Relaxed structures from a DFT study of B on O's site in SrBi2Ta2O9 (Cmc21)

They can include metastable forms and reference structures, such as a clean host or a free molecule. Learned potentials proposed many of the starting structures, and made any amorphous part.

A periodic cell (BBi16O71Sr8Ta16, charge +2, net moment 1 μB), relaxed in HSE06 with forces of up to 0.46 eV/Å left:
112
Lattice="0 0 -11.1166 0 11.1055 -5.5583 12.5713 -2.7764 0" pbc="T T T"
O 10.449 8.382 -15.483
O 1.669 8.371 -15.403
O 6.26 8.5 -15.122
O 8.652 4.555 -14.186
O 12.538 3.93 -14.071
O 3.92 7.309 -14.148
Ta 10.523 4.166 -13.993
Ta 2.079 6.95 -14.01
Sr 12.561 6.919 -13.973
Bi 5.056 4.066 -13.515
Bi 7.569 6.814 -13.471
Bi 5.022 9.571 -13.507
O 10.456 2.705 -12.726
O 2.088 5.479 -12.738
O 10.493 8.269 -12.729
O 1.67 2.715 -12.631
O 10.854 5.503 -12.629
O 1.673 8.245 -12.616
O 6.277 2.669 -12.396
O 6.345 5.442 -12.371
O 6.255 8.205 -12.377
O 3.919 3.8 -11.386
O 3.922 9.338 -11.389
O 8.653 0.999 -11.347
O 0.003 4.394 -11.309
O 8.64 6.588 -11.349
Sr 12.563 -1.398 -11.229
Ta 10.491 1.371 -11.225
Ta 2.057 4.158 -11.241
Sr -0.001 6.926 -11.19
Ta 10.492 6.935 -11.206
O 12.559 7.147 -11.25
Ta 2.064 9.704 -11.236
Bi 7.492 -1.169 -10.788
Bi 5.018 1.743 -10.784
Bi 7.617 4.417 -10.765
Bi 4.987 7.263 -10.799
O 10.9 0.023 -9.859
O 2.202 0.051 -9.929
O 1.745 2.794 -9.865
O 10.481 2.82 -9.94
O 2.08 5.577 -9.932
O 10.871 5.579 -9.863
O 10.463 8.383 -9.931
O 1.747 8.347 -9.839
O 6.179 3.163 -9.673
O 6.327 0.195 -9.59
O 6.335 5.787 -9.63
O 6.211 8.512 -9.603
O 8.664 4.598 -8.59
O 8.667 -0.876 -8.49
O 0.023 1.142 -8.525
Ta 2.032 1.357 -8.467
O 0.011 6.698 -8.518
O 3.963 7.144 -8.55
Ta 10.519 -1.371 -8.442
Sr 0.033 4.184 -8.422
Ta 10.483 4.168 -8.441
Bi 5.016 4.564 -8.37
Ta 2.085 6.935 -8.435
Sr 0.002 9.691 -8.434
Bi 7.654 0.993 -7.961
B 4.272 1.733 -7.983
Bi 7.66 6.771 -7.866
Bi 5.07 9.52 -7.938
O 5.255 2.25 -7.396
O 1.982 -0.14 -7.176
O 10.459 2.701 -7.175
O 10.465 8.253 -7.161
O 10.923 -0.064 -7.085
O 1.826 2.72 -7.093
O 2.104 5.469 -7.149
O 10.901 5.501 -7.073
O 1.716 8.273 -7.063
O 6.356 5.342 -6.927
O 6.365 -0.199 -6.799
O 6.315 8.203 -6.777
O 8.668 0.957 -5.828
O 12.544 1.585 -5.761
O 8.659 6.514 -5.805
Ta 10.519 1.373 -5.666
Sr 0.012 6.896 -5.659
Ta 10.532 6.927 -5.661
O 3.936 9.282 -5.736
Ta 2.114 9.684 -5.665
O 0.002 9.973 -5.716
Sr 0.009 1.371 -5.645
Ta 2.149 4.139 -5.64
O 3.936 3.81 -5.495
Bi 7.548 -1.174 -5.124
Bi 5.011 7.177 -5.114
Bi 7.638 4.414 -5.039
Bi 4.864 1.588 -4.896
O 2.132 0.051 -4.392
O 10.466 2.816 -4.385
O 2.015 5.617 -4.377
O 10.873 0.013 -4.29
O 1.651 2.784 -4.297
O 10.883 5.582 -4.305
O 6.296 2.908 -4.033
O 6.344 5.72 -4.006
O 6.282 0.117 -3.941
O 0.013 1.102 -2.954
O 3.905 1.774 -2.968
Ta 10.463 -1.374 -2.882
O 8.634 -1.014 -2.948
Ta 2.014 1.381 -2.872
Sr -0.001 4.179 -2.894
Bi 7.566 1.206 -2.377
O 2.105 -0.085 -1.596
O 10.9 -0.055 -1.518
O 6.307 -0.138 -1.243

A periodic cell (BBi16O71Sr8Ta16, charge +1), relaxed in HSE06 with forces of up to 0.16 eV/Å left:
112
Lattice="0 0 -11.1166 0 11.1055 -5.5583 12.5713 -2.7764 0" pbc="T T T"
O 10.456 8.386 -15.492
O 1.668 8.372 -15.407
O 6.249 8.484 -15.119
O 8.655 4.556 -14.18
O 12.538 3.922 -14.076
O 3.915 7.302 -14.148
Ta 10.523 4.171 -13.997
Sr 12.57 6.939 -13.98
Ta 2.08 6.951 -14.01
Bi 5.069 4.031 -13.514
Bi 7.557 6.832 -13.472
Bi 5.021 9.592 -13.497
O 10.447 2.707 -12.731
O 2.09 5.482 -12.742
O 10.498 8.269 -12.734
O 1.673 2.726 -12.643
O 10.862 5.505 -12.634
O 1.669 8.245 -12.618
O 6.363 2.765 -12.424
O 6.313 5.483 -12.356
O 6.253 8.215 -12.368
O 3.912 3.806 -11.357
O 8.638 6.596 -11.368
O 3.918 9.35 -11.382
O 8.645 1.009 -11.333
O 12.569 1.635 -11.325
Sr 0.005 1.383 -11.218
Ta 10.486 1.374 -11.227
Ta 2.043 4.164 -11.24
Sr 12.564 4.163 -11.187
Ta 10.485 6.934 -11.211
O 12.551 7.142 -11.239
Ta 2.062 9.711 -11.248
Bi 7.473 -1.163 -10.771
Bi 7.559 4.37 -10.827
Bi 4.996 7.239 -10.786
Bi 4.814 1.748 -10.595
O 2.231 0.046 -9.923
O 10.908 0.035 -9.867
O 1.719 2.802 -9.884
O 10.48 2.823 -9.945
O 2.069 5.585 -9.934
O 10.857 5.58 -9.862
O 10.471 8.384 -9.938
O 1.733 8.349 -9.845
O 6.174 3.136 -9.667
O 6.312 5.752 -9.624
O 6.226 8.492 -9.593
O 6.276 0.158 -9.539
O 8.659 4.584 -8.566
O 3.949 7.174 -8.552
O 8.686 -0.871 -8.489
O 0.022 1.152 -8.523
Ta 2.133 1.371 -8.463
O 0.004 6.699 -8.522
Ta 10.553 -1.371 -8.446
Sr 0.044 4.177 -8.422
Ta 10.472 4.169 -8.443
Ta 2.083 6.948 -8.443
Sr -0.001 9.697 -8.444
Bi 5.023 4.487 -8.335
Bi 7.656 0.98 -7.968
B 4.3 1.677 -7.916
Bi 7.655 6.745 -7.887
Bi 5.083 9.519 -7.938
O 5.303 2.265 -7.359
O 1.938 -0.149 -7.177
O 10.46 2.698 -7.177
O 10.49 8.252 -7.167
O 10.929 -0.058 -7.081
O 1.842 2.748 -7.125
O 2.093 5.489 -7.146
O 10.909 5.504 -7.074
O 1.704 8.286 -7.07
O 6.364 5.324 -6.914
O 6.368 -0.198 -6.783
O 6.308 8.177 -6.774
O 8.671 0.952 -5.825
O 12.549 1.592 -5.764
O 8.665 6.527 -5.812
Sr 0.026 1.371 -5.669
Ta 10.521 1.373 -5.67
Sr 0.013 6.898 -5.667
Ta 10.528 6.929 -5.668
O 3.934 9.266 -5.741
Ta 2.115 9.683 -5.669
O 0.014 9.982 -5.71
Ta 2.153 4.149 -5.648
O 3.939 3.83 -5.527
Bi 7.555 -1.172 -5.104
Bi 5.01 7.163 -5.117
Bi 7.632 4.399 -5.041
Bi 4.873 1.564 -4.947
O 2.128 0.053 -4.392
O 10.468 2.819 -4.389
O 2.015 5.62 -4.378
O 10.884 0.016 -4.293
O 1.659 2.786 -4.314
O 10.887 5.584 -4.31
O 6.292 2.896 -4.083
O 6.345 5.707 -4.004
O 6.272 0.113 -3.948
O 8.649 -1.042 -2.971
O 0.023 1.108 -2.962
O 3.908 1.785 -2.992
Ta 10.473 -1.373 -2.886
Ta 2.028 1.386 -2.879
Sr 0.002 4.176 -2.903
Bi 7.539 1.243 -2.342
O 2.113 -0.071 -1.593
O 10.899 -0.051 -1.518
O 6.344 -0.182 -1.265

A periodic cell (BBi16O71Sr8Ta16, net moment 1 μB), relaxed in HSE06 with forces of up to 0.26 eV/Å left:
112
Lattice="0 0 -11.1166 0 11.1055 -5.5583 12.5713 -2.7764 0" pbc="T T T"
O 10.412 8.398 -15.513
O 1.662 8.381 -15.406
O 6.263 8.49 -15.121
O 8.659 4.578 -14.152
O 12.54 3.92 -14.093
O 3.91 7.307 -14.148
Ta 10.524 4.182 -14
Ta 2.077 6.947 -14.021
Sr 0.024 9.754 -13.98
Bi 5.052 3.995 -13.496
Bi 7.545 6.833 -13.465
Bi 5.008 9.606 -13.481
O 10.472 2.705 -12.744
O 2.076 5.484 -12.745
O 10.472 8.257 -12.743
O 1.679 2.714 -12.622
O 10.881 5.505 -12.626
O 1.67 8.256 -12.626
O 6.404 2.774 -12.455
O 6.246 8.205 -12.353
O 6.296 5.482 -12.346
O 8.654 1.012 -11.355
O 3.921 3.819 -11.389
O 8.643 6.588 -11.364
O 3.916 9.361 -11.388
O 0.009 4.396 -11.303
O 12.561 7.162 -11.265
Sr 0.036 1.394 -11.161
Ta 10.495 1.376 -11.229
Ta 2.071 4.166 -11.229
Sr 0.004 6.932 -11.187
Ta 10.482 6.934 -11.215
Ta 2.062 9.717 -11.248
Bi 7.515 -1.175 -10.752
Bi 7.513 4.329 -10.847
Bi 5.007 7.206 -10.769
Bi 4.799 1.63 -10.513
O 2.182 0.064 -9.954
O 10.476 2.84 -9.965
O 10.479 8.393 -9.952
O 10.886 0.054 -9.863
O 2.09 5.606 -9.948
O 10.87 5.592 -9.857
O 1.785 2.817 -9.844
O 1.727 8.365 -9.848
O 6.149 3.105 -9.689
O 6.303 0.158 -9.561
O 6.298 5.724 -9.613
O 6.234 8.481 -9.588
O 8.663 4.576 -8.557
O 12.532 -1.609 -8.541
O 8.673 -0.864 -8.522
O 0.006 6.693 -8.533
O 3.941 7.202 -8.547
Ta 10.567 -1.376 -8.44
Ta 2.284 1.411 -8.415
Sr 0.04 4.157 -8.417
Ta 10.475 4.168 -8.446
Ta 2.083 6.956 -8.435
Sr 0.001 9.703 -8.434
Bi 5.015 4.395 -8.289
Bi 7.647 1.005 -7.959
B 4.331 1.735 -7.902
Bi 7.631 6.705 -7.9
Bi 5.084 9.509 -7.927
O 5.438 2.251 -7.365
O 1.984 -0.119 -7.187
O 10.455 2.69 -7.191
O 2.085 5.479 -7.161
O 10.478 8.239 -7.187
O 10.893 -0.054 -7.061
O 1.685 2.744 -7.062
O 10.908 5.494 -7.073
O 1.698 8.284 -7.067
O 6.375 5.282 -6.895
O 6.373 -0.213 -6.793
O 6.294 8.145 -6.782
O 8.649 0.979 -5.812
O 8.666 6.516 -5.818
Sr 0.022 1.376 -5.678
Ta 10.503 1.384 -5.663
O 12.522 1.632 -5.732
Ta 2.12 4.131 -5.667
Sr 0.012 6.914 -5.662
Ta 10.522 6.939 -5.669
O 12.57 7.212 -5.727
O 3.932 9.282 -5.729
Ta 2.109 9.713 -5.651
O 3.913 3.792 -5.6
Bi 7.552 -1.182 -5.111
Bi 5.014 7.175 -5.111
Bi 4.869 1.568 -4.99
Bi 7.637 4.399 -5.04
O 2.128 0.067 -4.402
O 10.428 2.849 -4.398
O 2.033 5.626 -4.392
O 10.875 0.035 -4.283
O 1.646 2.808 -4.287
O 10.893 5.605 -4.3
O 6.276 2.901 -4.119
O 6.269 0.104 -3.964
O 6.352 5.716 -4.004
O 8.658 -1.048 -2.976
O 0.023 1.111 -2.969
O 3.905 1.797 -3.013
Ta 10.482 -1.376 -2.887
Ta 2.03 1.39 -2.878
Sr 0.003 4.18 -2.888
Bi 7.545 1.217 -2.35
O 2.114 -0.082 -1.614
O 10.909 -0.062 -1.511
O 6.369 -0.206 -1.269

A periodic cell (BBi16O71Sr8Ta16, charge -1), relaxed in HSE06 with forces of up to 0.21 eV/Å left:
112
Lattice="0 0 -11.1166 0 11.1055 -5.5583 12.5713 -2.7764 0" pbc="T T T"
O 10.408 8.406 -15.514
O 1.671 8.393 -15.404
O 6.278 8.472 -15.136
O 12.557 3.927 -14.104
O 8.672 4.583 -14.134
O 3.912 7.301 -14.134
Ta 10.518 4.198 -14.007
Ta 2.082 6.957 -14.019
Sr 0.032 9.779 -13.984
Bi 5.047 3.982 -13.498
Bi 4.994 9.623 -13.46
Bi 7.539 6.817 -13.446
O 2.056 5.492 -12.752
O 10.5 2.72 -12.743
O 10.477 8.27 -12.736
O 1.681 2.723 -12.624
O 10.901 5.518 -12.628
O 1.68 8.278 -12.629
O 6.405 2.768 -12.473
O 6.271 5.47 -12.334
O 6.254 8.189 -12.319
O 8.661 1.027 -11.385
O 3.922 3.851 -11.431
O 8.652 6.608 -11.378
O 3.919 9.426 -11.401
O 0.015 4.403 -11.285
O 12.56 7.176 -11.266
Ta 2.067 9.739 -11.255
Ta 10.501 1.387 -11.235
Ta 2.091 4.176 -11.229
Sr 0.008 6.942 -11.197
Ta 10.482 6.937 -11.219
Sr 0.047 1.406 -11.141
Bi 7.529 -1.233 -10.755
Bi 7.436 4.284 -10.793
Bi 5.039 7.134 -10.74
Bi 4.791 1.537 -10.458
O 2.187 0.081 -9.956
O 10.471 2.846 -9.962
O 2.115 5.628 -9.958
O 10.87 0.068 -9.866
O 10.862 5.598 -9.852
O 1.714 8.384 -9.857
O 10.484 8.399 -9.949
O 1.816 2.828 -9.845
O 6.087 3.061 -9.676
O 6.339 0.135 -9.58
O 6.311 5.739 -9.624
O 6.234 8.478 -9.572
O 12.507 -1.593 -8.563
O 8.668 -0.887 -8.537
O 8.654 4.54 -8.523
O 0.004 6.703 -8.549
O 3.924 7.283 -8.53
Ta 10.561 -1.375 -8.443
Ta 2.361 1.445 -8.396
Sr 0.036 4.158 -8.431
Ta 10.477 4.174 -8.448
Sr 12.57 6.943 -8.434
Ta 2.08 6.984 -8.445
Bi 4.757 4.137 -8.078
Bi 7.637 1.01 -7.979
B 4.373 1.685 -7.917
Bi 7.543 6.628 -7.932
Bi 5.054 9.496 -7.913
O 5.549 2.175 -7.341
O 1.965 -0.082 -7.179
O 10.485 2.702 -7.183
O 2.079 5.483 -7.195
O 10.496 8.257 -7.181
O 10.891 -0.037 -7.062
O 1.655 2.744 -7.056
O 10.907 5.508 -7.074
O 1.681 8.293 -7.068
O 6.399 -0.241 -6.799
O 6.353 5.288 -6.794
O 6.266 8.14 -6.781
O 8.654 1.002 -5.804
O 3.91 3.845 -5.814
O 8.674 6.521 -5.765
Sr 0.028 1.378 -5.689
Ta 10.49 1.387 -5.666
O 12.554 1.649 -5.735
Ta 2.08 4.152 -5.68
Sr 0.007 6.933 -5.659
Ta 10.506 6.945 -5.67
O 3.925 9.3 -5.747
O 0.008 10.003 -5.72
Ta 2.102 9.733 -5.64
Bi 7.542 -1.228 -5.116
Bi 7.608 4.415 -5.084
Bi 5.031 7.144 -5.117
Bi 4.894 1.499 -5.001
O 2.122 0.08 -4.399
O 10.451 2.854 -4.396
O 2.07 5.639 -4.406
O 10.895 0.047 -4.29
O 1.696 2.834 -4.287
O 10.914 5.615 -4.298
O 6.239 2.904 -4.176
O 6.274 0.097 -3.993
O 6.338 5.699 -3.981
O 8.674 -1.029 -2.984
O 0.033 1.131 -2.988
O 3.917 1.773 -3.014
Ta 10.493 -1.37 -2.89
Ta 2.043 1.396 -2.873
Sr 0.006 4.194 -2.884
Bi 7.554 1.205 -2.335
O 2.108 -0.073 -1.619
O 10.923 -0.05 -1.516
O 6.386 -0.224 -1.271

A periodic cell (BBi16O71Sr8Ta16, charge -2, net moment 1 μB), relaxed in HSE06 with forces of up to 0.11 eV/Å left:
112
Lattice="0 0 -11.1166 0 11.1055 -5.5583 12.5713 -2.7764 0" pbc="T T T"
O 10.61 8.37 -15.475
O 1.704 8.386 -15.399
O 6.346 8.316 -15.185
O 0.015 6.701 -14.093
Ta 10.485 4.186 -13.998
O 8.676 4.526 -13.973
Ta 2.075 6.97 -13.995
Sr 12.569 6.982 -14
O 3.909 7.301 -14.049
Bi 7.518 6.737 -13.559
Bi 5.063 3.991 -13.512
Bi 4.965 9.419 -13.478
O 10.565 2.73 -12.678
O 2.062 5.472 -12.738
O 10.563 8.292 -12.706
O 1.705 2.71 -12.618
O 10.941 5.526 -12.627
O 1.643 8.27 -12.621
O 6.354 2.714 -12.411
O 6.261 8.125 -12.382
O 6.295 5.42 -12.336
O 8.669 1.03 -11.372
O 3.928 3.815 -11.387
O 8.674 6.629 -11.401
O 3.889 9.286 -11.436
O 0.035 9.966 -11.282
Sr 0.018 1.379 -11.188
Ta 10.474 1.369 -11.224
Sr 12.558 4.13 -11.195
Ta 2.107 4.175 -11.234
O 0.032 4.363 -11.236
Ta 10.483 6.924 -11.238
Ta 2.062 9.699 -11.221
Bi 7.537 -1.314 -10.834
Bi 7.468 4.291 -10.795
Bi 4.837 1.481 -10.7
Bi 5.065 7.092 -10.685
O 2.105 0.082 -9.968
O 2.114 5.628 -9.958
O 10.476 2.815 -9.905
O 10.87 5.577 -9.856
O 10.529 8.369 -9.927
O 6.232 -0.052 -9.815
O 10.878 0.023 -9.848
O 1.826 2.82 -9.821
O 1.69 8.373 -9.842
O 6.166 2.965 -9.733
O 6.405 5.762 -9.613
O 6.243 8.514 -9.603
O 8.631 -1.199 -8.638
O 3.921 7.316 -8.566
Ta 10.435 -1.369 -8.458
O 0.062 1.196 -8.511
O 0.006 6.689 -8.514
Ta 2.099 1.394 -8.431
Sr 12.566 1.386 -8.436
Ta 10.461 4.169 -8.434
O 8.65 4.582 -8.45
Ta 2.096 6.949 -8.438
Sr 12.565 6.943 -8.429
B 4.411 1.589 -8.314
Bi 6.87 1.312 -8.127
Bi 7.577 6.755 -7.966
Bi 5.067 9.602 -7.999
Bi 4.728 3.882 -7.798
O 2.079 -0.095 -7.195
O 2.115 5.46 -7.192
O 10.552 8.294 -7.157
O 10.822 -0.027 -7.07
O 1.725 2.724 -7.055
O 10.473 2.739 -7.112
O 10.907 5.521 -7.071
O 1.704 8.264 -7.057
O 6.267 8.264 -6.83
O 6.192 -0.256 -6.695
O 6.354 5.634 -6.65
O 6.303 2.973 -6.576
O 0.011 4.412 -5.772
O 8.692 6.707 -5.777
O 3.939 9.381 -5.794
O 0.044 9.958 -5.766
Sr 12.555 -1.404 -5.68
Ta 10.403 1.37 -5.663
O 3.884 3.835 -5.729
Ta 10.517 6.945 -5.675
Ta 2.116 9.702 -5.67
O 8.62 1.002 -5.566
Ta 1.999 4.173 -5.634
Sr 12.55 4.16 -5.645
Bi 7.481 4.302 -5.258
Bi 5.116 7.057 -5.27
Bi 7.528 -1.143 -5.232
Bi 4.994 1.587 -5.101
O 2.153 0.067 -4.416
O 2.066 5.634 -4.391
O 10.946 0.034 -4.303
O 1.666 2.829 -4.282
O 10.503 2.814 -4.344
O 10.88 5.584 -4.295
O 6.288 0.139 -4.019
O 6.308 2.868 -3.971
O 6.246 5.585 -3.976
O 3.924 1.764 -3.075
O 8.693 -1.042 -3.014
O 0.055 1.125 -2.989
Ta 10.497 -1.366 -2.907
Ta 2.067 1.39 -2.885
Sr 12.556 1.419 -2.855
Bi 7.547 1.272 -2.427
O 2.124 -0.078 -1.638
O 10.924 -0.036 -1.516
O 6.387 -0.157 -1.371

A periodic cell (BBi16O71Sr8Ta16, charge -3), relaxed in HSE06:
112
Lattice="0 0 -11.1166 0 11.1055 -5.5583 12.5713 -2.7764 0" pbc="T T T"
O 10.564 8.365 -15.499
O 1.699 8.385 -15.399
O 6.368 8.298 -15.201
O 0.014 6.696 -14.098
O 3.901 7.292 -14.058
Ta 10.489 4.194 -14
O 8.68 4.532 -13.998
Ta 2.08 6.963 -13.992
Sr 12.57 7.009 -14.002
Bi 7.492 6.783 -13.579
Bi 5.069 3.995 -13.538
Bi 4.949 9.511 -13.457
O 10.564 2.73 -12.691
O 2.058 5.469 -12.732
O 10.526 8.274 -12.707
O 1.69 2.712 -12.614
O 10.939 5.524 -12.622
O 1.638 8.265 -12.615
O 6.4 2.779 -12.435
O 6.255 8.149 -12.382
O 6.273 5.457 -12.338
O 3.879 9.354 -11.457
O 8.66 1.049 -11.388
O 3.926 3.817 -11.359
O 8.659 6.628 -11.401
Ta 10.47 1.375 -11.222
Sr 12.555 4.133 -11.188
Ta 2.1 4.163 -11.22
O 0.024 4.371 -11.228
Ta 10.467 6.925 -11.23
Ta 2.038 9.71 -11.231
O 0.004 9.951 -11.242
Sr 0.026 1.386 -11.136
Bi 7.481 4.303 -10.852
Bi 7.563 -1.308 -10.793
Bi 5.091 7.096 -10.71
Bi 4.798 1.53 -10.636
O 2.115 0.08 -9.951
O 2.11 5.624 -9.952
O 10.456 2.831 -9.918
O 10.502 8.379 -9.935
O 6.224 -0.06 -9.799
O 10.846 0.047 -9.849
O 1.821 2.811 -9.818
O 10.85 5.578 -9.846
O 1.692 8.369 -9.844
O 6.214 2.996 -9.736
O 6.419 5.774 -9.64
O 6.242 8.529 -9.613
O 8.634 -1.196 -8.684
O 3.917 7.314 -8.556
O 12.525 -1.573 -8.527
O -0.001 6.677 -8.523
Ta 10.467 -1.377 -8.449
Ta 2.255 1.386 -8.413
Sr 0.008 4.127 -8.431
Ta 10.461 4.165 -8.428
O 8.653 4.592 -8.412
Sr 12.566 6.941 -8.432
Ta 2.101 6.952 -8.441
B 4.404 1.503 -8.266
Bi 6.898 1.305 -8.134
Bi 7.58 6.735 -7.964
Bi 5.084 9.621 -8.001
Bi 4.729 3.819 -7.896
O 1.952 -0.104 -7.18
O 2.107 5.465 -7.184
O 10.542 8.275 -7.174
O 10.787 -0.032 -7.055
O 1.735 2.714 -7.07
O 10.469 2.728 -7.118
O 10.931 5.51 -7.068
O 1.692 8.268 -7.057
O 6.258 8.26 -6.844
O 6.23 -0.255 -6.693
O 6.293 2.949 -6.602
O 6.349 5.632 -6.65
O 0.011 4.394 -5.784
O 8.697 6.665 -5.789
O 3.933 9.365 -5.79
O 0.043 9.973 -5.755
Sr 12.565 -1.404 -5.712
Ta 10.405 1.372 -5.656
O 3.881 3.798 -5.744
Ta 10.519 6.941 -5.678
Ta 2.114 9.704 -5.666
O 8.618 1.019 -5.551
Sr 12.559 4.146 -5.643
Ta 2.017 4.163 -5.646
Bi 7.467 4.303 -5.268
Bi 5.112 7.072 -5.287
Bi 7.551 -1.141 -5.208
Bi 4.985 1.591 -5.15
O 2.137 0.064 -4.406
O 10.514 2.823 -4.351
O 2.068 5.622 -4.391
O 10.948 0.038 -4.297
O 1.655 2.824 -4.285
O 10.893 5.586 -4.296
O 6.295 0.141 -4.026
O 6.281 2.879 -3.997
O 6.24 5.582 -3.971
O 3.91 1.777 -3.071
O 8.702 -1.024 -3.01
O 0.043 1.119 -2.991
Ta 10.509 -1.367 -2.901
Ta 2.067 1.394 -2.885
Sr 12.561 1.421 -2.855
Bi 7.55 1.269 -2.427
O 2.121 -0.074 -1.63
O 10.927 -0.04 -1.507
O 6.399 -0.151 -1.38

A periodic cell (BBi16O71Sr8Ta16, charge +1, net moment 2 μB), relaxed in HSE06 with forces of up to 0.36 eV/Å left:
112
Lattice="0 0 -11.1166 0 11.1055 -5.5583 12.5713 -2.7764 0" pbc="T T T"
O 10.433 8.388 -15.497
O 1.659 8.374 -15.409
O 6.268 8.507 -15.122
O 8.653 4.569 -14.158
O 3.914 7.314 -14.153
O 12.54 3.926 -14.079
Ta 10.523 4.178 -13.995
Ta 2.075 6.947 -14.024
Sr 0.018 9.739 -13.979
Bi 5.041 4.029 -13.489
Bi 7.559 6.817 -13.468
Bi 5.005 9.597 -13.494
O 10.474 2.707 -12.734
O 2.085 5.49 -12.734
O 10.483 8.266 -12.731
O 1.672 2.713 -12.621
O 10.87 5.51 -12.627
O 1.674 8.263 -12.628
O 6.28 2.656 -12.398
O 6.331 5.442 -12.361
O 6.245 8.195 -12.367
O 8.661 0.997 -11.361
O 3.923 3.802 -11.402
O 3.923 9.345 -11.386
O 0.014 4.393 -11.299
O 8.643 6.579 -11.342
O 12.565 7.162 -11.263
Sr 0.022 1.381 -11.185
Ta 10.497 1.372 -11.23
Ta 2.07 4.162 -11.237
Sr 0.006 6.928 -11.195
Ta 10.491 6.935 -11.21
Ta 2.064 9.708 -11.241
Bi 7.539 -1.181 -10.768
Bi 7.598 4.397 -10.781
Bi 4.993 7.239 -10.784
Bi 4.999 1.66 -10.728
O 2.136 0.052 -9.952
O 10.478 2.829 -9.956
O 10.899 0.041 -9.863
O 2.094 5.588 -9.936
O 10.881 5.586 -9.862
O 10.467 8.388 -9.938
O 1.786 2.801 -9.85
O 1.735 8.354 -9.846
O 6.165 3.136 -9.691
O 6.356 0.194 -9.608
O 6.318 5.752 -9.615
O 6.222 8.494 -9.595
O 8.663 4.585 -8.605
O 12.562 -1.606 -8.527
O 8.68 -0.867 -8.52
O 0.006 6.692 -8.525
O 3.951 7.187 -8.545
Ta 10.562 -1.371 -8.44
Ta 2.182 1.395 -8.444
Sr 0.037 4.162 -8.415
Ta 10.485 4.164 -8.447
Ta 2.086 6.943 -8.431
Sr 0.001 9.693 -8.431
Bi 5.01 4.465 -8.327
Bi 7.662 0.998 -7.957
B 4.301 1.762 -7.992
Bi 7.648 6.741 -7.872
Bi 5.069 9.505 -7.933
O 5.36 2.233 -7.413
O 2.011 -0.099 -7.162
O 10.444 2.698 -7.184
O 2.096 5.474 -7.151
O 10.449 8.246 -7.173
O 10.896 -0.05 -7.067
O 10.89 5.493 -7.076
O 1.706 8.277 -7.069
O 1.687 2.737 -7.04
O 6.371 5.297 -6.915
O 6.378 -0.219 -6.809
O 6.304 8.173 -6.783
O 8.647 0.971 -5.807
O 8.656 6.509 -5.804
Sr 0.011 1.376 -5.667
Ta 10.503 1.382 -5.658
O 12.519 1.631 -5.729
Ta 2.117 4.121 -5.659
Sr 0.01 6.911 -5.658
Ta 10.526 6.934 -5.664
O 12.555 7.194 -5.744
O 3.933 9.295 -5.727
Ta 2.107 9.703 -5.656
O 3.909 3.768 -5.548
Bi 7.548 -1.177 -5.12
Bi 5.01 7.184 -5.103
Bi 7.642 4.415 -5.033
Bi 4.861 1.596 -4.934
O 2.129 0.056 -4.392
O 10.431 2.841 -4.388
O 2.027 5.62 -4.379
O 10.869 0.027 -4.284
O 1.634 2.798 -4.277
O 10.888 5.596 -4.299
O 6.285 2.906 -4.061
O 6.348 5.728 -4.006
O 6.274 0.106 -3.948
O 8.643 -1.015 -2.953
O 0.012 1.098 -2.955
O 3.899 1.785 -2.993
Ta 10.472 -1.374 -2.881
Ta 2.012 1.384 -2.875
Sr -0.001 4.183 -2.89
Bi 7.557 1.197 -2.378
O 2.108 -0.084 -1.606
O 10.914 -0.06 -1.514
O 6.327 -0.166 -1.241
